r2SCAN+rVV10 run on AgScS2 in P-3m1 (remark: without LO-TO splitting) finished: highest zone-center phonon = 326 cm-1
DFT-r2SCAN run on orthorhombic trimagnesium diborate (Mg3(BO3)2) in No. 58 (remark: without LO-TO splitting) finished: highest zone-center phonon = 1327 cm-1
r2SCAN+rVV10 run on tetragonal LuAuTe2 in No. 113 (remark: without LO-TO splitting) finished: highest zone-center phonon = 160 cm-1
DFT-r2SCAN run on La3SbO7 in Cmcm (remark: without LO-TO splitting) finished: highest zone-center phonon = 725 cm-1
DFT-r2SCAN run on rhombohedral CoScO3 in No. 161 (remark: without LO-TO splitting) finished: highest zone-center phonon = 646 cm-1
DFT-r2SCAN run on orthorhombic NaBaOsH7 in No. 20 (remark: without LO-TO splitting) finished: highest zone-center phonon = 2103 cm-1
r2SCAN+rVV10 run on trigonal antimony selenide iodide (SbSeI) in No. 156 (remark: without LO-TO splitting) finished: highest zone-center phonon = 198 cm-1 [expt.: SbSeI (Pnma): highest zone-centre phonon = 206 cm⁻¹ (film, Raman scattering)]
DFT-r2SCAN run on orthorhombic lanthanum tantalum oxynitride (LaTaON2) in No. 24 (remark: without LO-TO splitting) finished: highest zone-center phonon = 959 cm-1